Computed values

PBEsol gives hexagonal NbNiGe (space group P6₃mc) (in the ZrNiGe lattice) a calculated band gap Eg of 0.00 eV. DD-r²SCANH gives tetragonal CuAl₂AsTe₂ (space group I4̄m2) a calculated band gap Eg of 1.86 eV. PBEsol gives cubic NbO (space group Pm3̄m) (+1% [111] uniaxial strain, lateral dimensions fixed) an electrical resistivity at 300 K of 15.3 micro-ohm cm. As measured, unstrained NbO (Pm-3m) has a resistivity of 21 μΩ cm (295 K). PBEsol+DMFT predicts that tetragonal Co₄NiAu (space group P4/mmm) has a largest paramagnetic-state d-shell local moment at long times of 1.028 μB, a maximum equal-time d-shell moment of 1.685 μB and a mass enhancement m*/m of 2.816.